Computed values

Crystal	Case	lab value	Functional	V/N [Å³/atom]
rock-salt cadmium monosulfide	(110) biaxial strain, ε = +1%	unstrained CdS (F-43m): volume 24.81 Å³/atom (diffraction)	MACE-MPA-0 (machine-learned potential)	21.1